HSE06@PBE run on BaBiNaO6Zr [#216], biaxially strained by +1% in the (001) plane, cell otherwise fixed finished: calculated smallest direct gap = 2.958 eV
HSE06 run on BiC2V [#186] finished: calculated smallest direct gap = 0.730 eV
r2SCAN run on 2H delafossite AgAlO2, biaxially strained by +1.5% in the (0001) plane finished: calculated smallest direct gap = 3.199 eV
B3LYP run on AlInN2 [#156], in the unit cell of InGaN2 finished: calculated smallest direct gap = 2.422 eV [observed: Al0.5In0.5N (alloy, wurtzite, P63mc): optical gap 2.56 eV (film, sputtered on sapphire, degenerate n-type 10^20-10^21 cm-3, Burstein-Moss shifted)]
HSE06 run on galena (PbS) finished: calculated smallest direct gap = 0.880 eV [observed: smallest direct gap 0.41 eV (rocksalt, 300 K)]
revPBE run on GeO6Pb2Zr [#38], biaxially strained by -2.4% in the (100) plane finished: calculated smallest direct gap = 1.792 eV
GW (G₀W₀@LDA) run on wurtzite BP [P63mc] finished: calculated smallest direct gap = 3.625 eV [observed: BP (F-43m): smallest direct gap 4.25 eV (film, photo- and electroreflectance)]
HSE06 run on Al4P3Sb [Amm2] finished: calculated smallest direct gap = 1.241 eV
r2SCAN run on 2H-SiC [P63mc], started as wurtzite finished: calculated smallest direct gap = 4.487 eV [observed: SiC (cubic, F-43m): smallest direct gap 6.0 eV (300 K)]
LDA run on B1 PbTe finished: calculated smallest direct gap = 0.715 eV [observed: smallest direct gap 0.32 eV (rocksalt, 300 K)]
HSE06@PBE run on CNaO3Rb [#156], -1.5% uniaxial deformation along [0001] finished: calculated smallest direct gap = 4.774 eV
GW (G₀W₀@PBE) run on AlN2Sc [#156], +3.6% uniaxial deformation along [11-20] finished: calculated smallest direct gap = 4.095 eV
GW (G₀W₀@PBEsol) run on rutile O2Ti, biaxially strained by -0.5% in the (001) plane finished: calculated smallest direct gap = 3.359 eV [observed: unstrained O2Ti (rutile, P42/mnm): smallest direct gap 3.2 eV]
mBJ run on O6Pb2SnZr [#123] finished: calculated smallest direct gap = 3.505 eV
PBE0@PBE run on Re3S4Cl [P-1], -3% biaxial strain in the (001) plane finished: calculated smallest direct gap = 2.364 eV
HSE06@PBE run on Al3GaP4 [#215], +0.75% uniaxial deformation along [001] finished: calculated smallest direct gap = 2.282 eV
HSE06@PBE run on Zn4S3Se [P3m1], +2% uniaxial strain along [0001], other dimensions held finished: calculated smallest direct gap = 2.745 eV
WC run on Zr3Ge3N8 [R3], +1.6% biaxial strain in the (0001) plane finished: calculated smallest direct gap = 1.095 eV
r2SCAN run on SeSnTe, atomically thin sheet, in-plane εxx = εyy = +3.6% finished: calculated smallest direct gap = 0.817 eV
RPBE run on sphalerite SeZn, -2% uniaxial deformation along [111] finished: calculated smallest direct gap = 1.132 eV [observed: unstrained SeZn (F-43m): band gap 2.58 eV (298 K, direct)]
PBE+D3(BJ) run on Al2SSe [#187], at 2 GPa finished: calculated smallest direct gap = 2.284 eV
rSCAN run on AlGaIn2O6 [#187], uniaxial [0001] strain of +2.25%, laterally clamped finished: calculated smallest direct gap = 2.559 eV
HSE06@PBE run on GeSi3O8 [C2/m], +1% biaxial strain in the (100) plane, other dimensions held finished: calculated smallest direct gap = 5.596 eV
r2SCAN run on rock-salt BaS [Fm-3m], +2% uniaxial strain along [001] finished: calculated smallest direct gap = 2.621 eV [observed: unstrained BaS (NaCl type, Fm-3m): smallest direct gap 3.94 eV (single crystal, 2 K, direct gap at X point)]
HSE06@PBE run on Ge2SbAsTe5 [P3m1], -2.4% uniaxial strain along [1-100] (remark: doubtful: the step to a band edge, which was taken from another method's bands, may not hold here) finished: calculated smallest direct gap = 0.338 eV
r2SCAN run on O4SiSn [#113] finished: calculated smallest direct gap = 2.726 eV
revTPSS run on PbSSnTe [#12], uniaxial [010] strain of +1%, laterally clamped (remark: doubtful: the gap is so narrow that the bands may be crossed or inverted) finished: calculated smallest direct gap = 0.174 eV
LDA run on alpha-quartz SiO2 [P3221] finished: calculated smallest direct gap = 6.250 eV [observed: SiO2 (P42/mnm): optical gap 8.75 eV (single crystal, 290 K, optical absorption threshold)]
HSE06 run on GaIn3N4 [#156] finished: calculated smallest direct gap = 0.998 eV
GW (G₀W₀@LDA) run on NaCl-type BrNa, at 1.5 GPa finished: calculated smallest direct gap = 6.730 eV [observed: BrNa (NaCl structure, Fm-3m) at ambient pressure: band gap 7.5 eV]
HSE06@PBE run on ClTl [#216] finished: calculated smallest direct gap = 4.199 eV [observed: ClTl (CsCl structure, Pm-3m): smallest direct gap 3.41 eV (4.2 K, X6+ to X6-)]
HSE06@PBE run on Mg2CdZnS4 [Pm] finished: calculated smallest direct gap = 3.138 eV